Pt1 S1 Se1 [R-3m], 2D slab, 4L
functional: HSE06+D3
ionization energy: 6.01 eV

rutile germania [P4_2/mnm], (100) face, 4.4 Å slab
functional: HSE06@PBE
ionization energy: 9.98 eV

Rh2O3(II)-type Fe2O3 [Pbcn], (100) surface, 6.9 Å film
functional: HSE06 hybrid DFT
ionization energy: 5.23 eV
expt.: Fe2O3 (hematite (alpha, corundum type), R-3c): ionisation energy = 6.6 eV (film, photoelectron spectroscopy)

theta-aluminum oxide, (100) face, 17.2 Å slab
functional: GGA-PBEsol
ionization energy: 6.86 eV

B1 Ge1 Na1 O4 [I-4], (100) face, 7.2 Å slab
functional: r2SCAN meta-GGA
ionization energy: 5.28 eV

Ba2 Mg1 O3 [C2/c], (001) face, 12.5 Å slab
functional: HISS
ionization energy: 5.42 eV

SrS3 (strontium trisulfide) [P-42_1m], (100) face, 6.7 Å slab
functional: GGA-PBEsol
ionization energy: 5.47 eV

La1 O2 [Amm2], (010) face, 7.4 Å slab
functional: r2SCAN+D4
ionization energy: 4.11 eV

CuNb2O6 (copper niobate), (100)-oriented film, thickness ≈ 11 Å, indices referred to the ordered cell
functional: GGA-PBEsol
remark: not the ground state
ionization energy: 5.70 eV

Sn2Ge3Se4Te [Cm], (010) surface, 4.1 Å film
functional: HISS+SOC
ionization energy: 5.36 eV

Hg1 In1 P1 Se1 [R3m], (11-20) face, 10.5 Å slab
functional: HSE06 hybrid DFT
ionization energy: 5.76 eV

C2 Mn1 O6 [R-3], 2D slab, 1-layer slab
functional: MS-B86bl
ionization energy: 7.74 eV